How well do first-principles methods describe K2Mg2Be3F12 (P213)?

Volume
- calculated, r2SCAN: 12.59 Å³/atom
- measured: 12.67 Å³/atom (diffraction)